Task: estimate the r2SCAN meta-GGA result for RuNi5Al6 (Cmmm).
Answer: mean atomic volume 12.0 Å³/atom

Task: estimate the GGA-PBEsol result for Ta4Si3 (I4/mmm, tetragonal).
Answer: mean atomic volume 15.7 Å³/atom

Q: What does MACE-MPA-0 (machine-learned potential) give for Co4CuAl5 (P4/mmm)?
A: The mean atomic volume is 11.8 Å³/atom.

Task: estimate the HSE06 hybrid DFT result for CdSiN2 (I-42d, tetragonal).
Answer: mean atomic volume 11.7 Å³/atom

Q: What does GGA-PBEsol give for Ti2ZrCo3 (P4/mmm, tetragonal)?
A: The mean atomic volume is 13.5 Å³/atom.

Task: estimate the r2SCAN meta-GGA result for Sn6B3O9BrCl2 (R3, rhombohedral).
Answer: mean atomic volume 18.6 Å³/atom

Task: estimate the GGA-PBEsol result for Co3CuSn6 (P3m1, trigonal).
Answer: mean atomic volume 18.5 Å³/atom

Q: What does GGA-PBEsol give for Fe2PtNi6 (C2/m)?
A: The mean atomic volume is 11.2 Å³/atom.

Task: estimate the SevenNet-l3i5 (machine-learned potential) result for Sr2Pd2Ag (P4/mbm).
Answer: mean atomic volume 25.7 Å³/atom

Task: estimate the TM result for Zr6Sn2Ge (P-62m, hexagonal).
Answer: mean atomic volume 21.7 Å³/atom

Task: estimate the r2SCAN meta-GGA result for Ti5Pd (P2/m, monoclinic).
Answer: mean atomic volume 16.5 Å³/atom

Q: What does GGA-PBEsol give for TaTi3Mo2 (P4/mmm, tetragonal)?
A: The mean atomic volume is 16.2 Å³/atom.

Task: estimate the GGA-PBEsol result for Zn3CdSTe3 (R3m, rhombohedral).
Answer: mean atomic volume 27.0 Å³/atom

Q: What does GGA-PBEsol give for Hf4Zr2VSb2 (Amm2)?
A: The mean atomic volume is 20.7 Å³/atom.

Q: What does GGA-PBEsol give for MnTiVS4 (Cm, monoclinic)?
A: The mean atomic volume is 14.8 Å³/atom.

Q: What does r2SCAN meta-GGA give for MgLaAg (P-62m, hexagonal)?
A: The mean atomic volume is 26.2 Å³/atom.

Q: What does r2SCAN meta-GGA give for Sr2Ir2Si (C2/c, monoclinic)?
A: The mean atomic volume is 22.4 Å³/atom.

Q: What does PET-OMat-S (machine-learned potential) give for W2CoNi2Si4 (Imm2, orthorhombic)?
A: The mean atomic volume is 14.2 Å³/atom.

Task: estimate the GGA-PBEsol result for Zr3Hf3GeSi2 (P-62m, hexagonal).
Answer: mean atomic volume 19.1 Å³/atom

Q: What does r2SCAN meta-GGA give for MnNi6Ga (P-6m2, hexagonal) (remark: doubtful)?
A: The mean atomic volume is 11.2 Å³/atom.

In experiments on Sb2Te3 (R-3m), the volume is 31.24 Å³/atom (diffraction).
Task: estimate the SCAN+rVV10 result for Sb2Te3 (P-3m1).
Answer: mean atomic volume 33.3 Å³/atom

Task: estimate the r2SCAN+D3(BJ)-ATM result for cubic MgO2.
Answer: mean atomic volume 9.3 Å³/atom

Q: What does EAM (force field) give for Ti4Ta4W3 (C2/m, monoclinic)?
A: The mean atomic volume is 17.3 Å³/atom.

Task: estimate the HSE06 hybrid DFT result for InGaV2O8 (P2, monoclinic).
Answer: mean atomic volume 10.3 Å³/atom

Q: What does PET-OMat-S (machine-learned potential) give for Ni4Bi2Sb2AsP3 (P1, triclinic)?
A: The mean atomic volume is 17.9 Å³/atom.

Task: estimate the SevenNet-0 (machine-learned potential) result for Ba2SrRu3O9 (R-3m, rhombohedral).
Answer: mean atomic volume 14.0 Å³/atom

Task: estimate the rigid-ion Morse (force field) result for BaSrMg4Ti4O14 (Cm, monoclinic).
Answer: mean atomic volume 11.8 Å³/atom

Task: estimate the GGA-PBEsol result for ZrRhAs (P-62m).
Answer: mean atomic volume 16.2 Å³/atom

Task: estimate the DFT-LDA result for BaZrPd2Sb2 (P-3m1, trigonal).
Answer: mean atomic volume 23.6 Å³/atom

Q: What does SevenNet-l3i5 (machine-learned potential) give for Ti2N2O (Cmc2_1, orthorhombic)?
A: The mean atomic volume is 16.8 Å³/atom.

Task: estimate the r2SCAN meta-GGA result for Pt2CoNiGa2 (P-1, triclinic).
Answer: mean atomic volume 13.4 Å³/atom

Task: estimate the r2SCAN+D3(BJ) result for GaGeSe (R-3m, rhombohedral).
Answer: mean atomic volume 24.1 Å³/atom